Computed values

Crystal  Space group  Case  measured  Functional  Remark  Result
ordered Hf0.75Zr0.25O2  Pmm2  -  -  WC  doubtful: the result may have an error that comes from the set-up or the analysis  electron effective mass m* 0.96 m0
epsilon-iron monosilicide  P213  -  highest zone-centre phonon = 454 cm⁻¹ (cubic B20, single crystal, 4 K, far-infrared reflectivity)  PET-OMat-S (machine-learned potential)  without LO-TO splitting  ω_max(Γ) 468 cm^-1
PZO (PbZrO3)  Pm-3m  at 5 GPa  PbZrO3 (cubic perovskite, Pm-3m) at ambient pressure: C11 = 212 GPa (single crystal, paraelectric phase, 151 K above Tc, slightly clamped, Brillouin light scattering), C44 = 62.6 GPa (single crystal, paraelectric phase, close to the antiferroelectric transition temperature, Brillouin light scattering)  r2SCAN  -  isotropic shear modulus μ (Hill approximation) 91.01 GPa; Young's modulus (Voigt–Reuss–Hill average) 235.8 GPa; c11 365.4 GPa; c12 105.3 GPa; c44 71.43 GPa
Sr2HfRuO6  P4/mmm  at 10 GPa  -  MS2  -  density of electronic states g(E) within roughly 0.2 eV on either side of the Fermi level 0.423 states/eV per atom
Zr3Si3N8  R3  on the lattice of Zr3Ge3N8  -  PBE  -  electron effective mass m* 0.71 m0
GaAlSb2  P3m1  -  -  GW (G₀W₀@PBE)  -  calculated band gap 0.64 eV
cubic BTO  Pm-3m  +2% equibiaxial strain in (001)  -  PET-OMAD-S (machine-learned potential)  -  ΔE vs. the undeformed cell 9.641 meV per atom; average of the two in-plane principal stresses (tension taken as positive) 5.974 GPa
ordered Sn0.5Ge0.5N  Ima2  -1.5% equibiaxial strain in (001)  -  vdW-DF-C09  -  volume 13.9 Å³ per atom
tetragonal stannous oxide  -  +0.5% equibiaxial strain in (001)  unstrained SnO (P4/nmm): band gap = 0.7 eV  LDA  doubtful: the gap is so narrow that the bands may be crossed or inverted  calculated band gap 0.10 eV
Mg2Cd3SeTe4  Cm  -1.5% axial strain in the [010] direction  -  PBE  -  volume 33.8 Å³ per atom
MoSSe  -  nanosheet, +2% in-plane uniaxial strain perpendicular to the shortest lattice vector  -  PBE  -  calculated minimum direct band gap 1.623 eV
ordered Si0.5Ge0.5  Cm  -  -  GFN1-xTB (tight binding)  -  volume 23.1 Å³ per atom
In4CN3  Pm-3m  -  -  PBEsol  -  bulk modulus B 168 GPa
Hf5CN4  R-3m  -  -  PET-MAD-S 1.6 (machine-learned potential)  without LO-TO splitting  ω_max(Γ) 591 cm^-1
LuGaO3  P63/mmc  +0.5% equibiaxial strain in (0001)  -  PBEsol+D3(BJ)  -  volume 11.8 Å³ per atom
InGaScAlO6  R3  +0.5% uniaxial strain along [0001]  -  CHGNet 0.3.0 (machine-learned potential)  -  ΔE vs. the undeformed cell 0.133 meV per atom; uniaxial stress σ (positive in tension) 0.776 GPa
Ga4TeSeS2  P3m1  -  -  HSE06  -  calculated band gap 1.27 eV
Sc2MgO4  R3m  -  -  SevenNet-l3i5 (machine-learned potential)  -  bulk modulus B 142 GPa
HfCrN2  P4/mmm  -  -  PET-OMat-S (machine-learned potential)  -  formation energy per atom -1.12 eV atom⁻¹
LuV4Cr3O12  C2/m  -  -  PBE+U  -  maximum site-projected spin moment 3.710 Bohr magnetons
In2AlPSb2  Cm  -0.8% equibiaxial strain in (001)  -  PET-OMAD-S (machine-learned potential)  -  ΔE vs. the undeformed cell 0.895 meV per atom; average of the two in-plane principal stresses (tension taken as positive) -0.623 GPa
Ga4Al2P5As  Cm  +2% equibiaxial strain in (001)  -  RPBE  -  volume 22.7 Å³ per atom
ordered Hf0.5Ti0.5O2  P2/c  -  -  PBE  doubtful: the differences between the cells may be largely numerical noise or rounding  electron effective mass m* 3.48 m0
ordered Cd0.5Hg0.5Se  P-4m2  -0.5% equibiaxial strain in (001)  -  Stillinger-Weber (force field)  without LO-TO splitting  ω_max(Γ) 244 cm^-1
ilmenite-type MgSnO3  R-3  at 2.5 GPa  -  PET-MAD-S 1.6 (machine-learned potential)  -  volume 11.1 Å³ per atom
ZnFeNiO4  Imma  +1% equibiaxial strain in (100)  -  optB88-vdW  -  calculated band gap 0.00 eV
GaF3  R-3c  -  -  LDA  -  highest Γ-point phonon frequency of the simulation cell 623.7 cm^-1
TaNb3S8  P2/m  +2% biaxial strain in the (001) plane, other dimensions held  -  PBE+D3(BJ)  -  calculated band gap 0.00 eV
Sr2HfTiO6  P4/m  -1.5% axial strain in the [001] direction  -  SevenNet-0 (machine-learned potential)  -  ΔE vs. the undeformed cell 2.615 meV per atom; uniaxial stress σ (positive in tension) -4.300 GPa
Er3Ni7B2  P63/mmc  -  volume = 13.11 Å³/atom (diffraction)  PBE  -  volume 13.0 Å³ per atom
NbSeTe  -  nanosheet, in-plane ε_xx = ε_yy = -2%  -  PBEsol  -  density of electronic states g(E) within roughly 0.2 eV on either side of the Fermi level 1.019 states/eV per atom; ΔE vs. the undeformed cell 8.662 meV per atom; mean normal membrane stress (tension positive) -1.810 N/m
Cd2Ge2SSeTe2  Pmm2  -  -  PET-OMat-S (machine-learned potential)  -  volume 27.2 Å³ per atom